Simulation summary

hexagonal Co2NiSiGe in P-6m2 by PET-OMat-S (machine-learned potential) → lowest zone-center optical phonon frequency (negative if imaginary) 92.70 cm^-1
orthorhombic ordered Hf0.5Zr0.5Si0.5Ge0.5(100) slab in Pmn21, 7.6 Å film by DFT-PBEsol → N(E) within ~0.2 eV of E_F 0.492 states/eV per atom
tetragonal Ti2LaKO6(100) slab in I-42m, 8.3 Å film by SevenNet-l3i5 (machine-learned potential) → surface formation energy 0.80 J/m^2
monoclinic GeSiN2O in Cm, neutral silicon-on-germanium antisite, 30-atom cell, from the pure elements by DFT-PBE (remark: doubtful: it includes the strain energy of another functional's geometry) → defect formation enthalpy ΔH_f -2.83 eV
orthorhombic W3Nb in Cmmm by DFT-PBEsol → lowest zone-center optical phonon frequency (negative if imaginary) 96.32 cm^-1
monoclinic Zn2CdSSe2(010) slab in Cm, 4.1 Å film by DFT (LDA) → E_vac − E_CBM 3.76 eV
trigonal SnSSe in P3m1, two-dimensional crystal, 4 layers by PBE+D3(BJ) → cleaving energy 0.33 J/m^2
Fe2SSe in P4mm, sheet, 2 layers by rev-vdW-DF2 (remark: doubtful) → vacuum work function 5.00 eV
hexagonal gallium(III) nitride, neutral nitrogen vacancy, 36-atom cell, Ga-rich by DFT-PBE (remark: doubtful: it includes the strain energy of another functional's geometry) → defect formation enthalpy ΔH_f 2.57 eV
hexagonal elemental mercury(11-20) slab in P6/mmm, 14.0 Å film by PET-OMat-S (machine-learned potential) → surface formation energy 0.05 J/m^2
trigonal lead metaantimonate(11-20) slab in P-31m, 10.8 Å film by DFT-HSE06 → calculated lowest direct band-gap energy E_dir 3.535 eV
Zn2STe in P3m1 by DFT-HSE06 → calculated band gap E_g 1.23 eV; vs observed: ZnS0.5Te0.5 (alloy): band gap 2.36 eV
TaNb2N3 in P-6m2, (11-20) surface, 5.9 Å film by DFT-r2SCAN → vacuum work function 4.25 eV
monoclinic ordered HfSSe0.5Te0.5 in Pm, two-dimensional crystal, 1 layer by PBE+D3(BJ) (remark: doubtful) → N(E) within ~0.2 eV of E_F 0.102 states/eV per atom
ZrTiSi4 in F222 by DFT-PBEsol → mean atomic volume 15.1 Å³ per atom
rhombohedral Mo2Hf2C3 in R3m, tungsten substitutional on molybdenum (3-fold site), 1 in 8 by MACE-MPA-0 (machine-learned potential) → substitution energy E_sub 0.12 eV
orthorhombic Ni4CoSi10 in Immm by DFT-PBEsol → N(E) within ~0.4 eV of E_F 0.218 states/eV per atom
monoclinic ordered Sn0.5Ge0.5 in Pm, phosphorus substitutional on germanium (next to 2 Ge and 2 Sn), 12.5% P by DFT-PBEsol → N(E) within ~0.4 eV of E_F 0.160 states/eV per atom
trigonal zirconium ruthenium phosphide in P31m, neutral phosphorus vacancy (next to 6 Ru and 3 Zr), 27-atom cell, from the pure elements by MACE-MPA-0 (machine-learned potential) → defect formation enthalpy ΔH_f 2.65 eV
B1 zinc(II) oxide, lithium substitutional on zinc, 1 in 16 by DFT-PBEsol → substitution energy E_sub -0.32 eV
tetragonal ordered EuS0.5Te0.5(110) slab in P4/mmm, 6.2 Å film by DFT-PBE → ⟨d_NN⟩ 2.956 Å, distance between the top and bottom atomic planes of the slab 3.953 Å, min. internuclear distance 2.771 Å
orthorhombic NiK2As2 in Cmcm by PET-OMat-S+D3(BJ) (machine-learned potential) → mean atomic volume 25.0 Å³ per atom; vs observed: volume 26.32 Å³/atom (diffraction)
rhombohedral InSbTe3 in R3m, two-dimensional crystal, 2 layers by DFT (LDA) (remark: doubtful) → vacuum work function 4.58 eV
tetragonal SnSi2(101) slab in I41/amd, 12.0 Å film, hydrogen-capped by PET-OMat-S (machine-learned potential) → excess energy per unit surface area vs. the bulk and free H2 molecules 0.113 J/m^2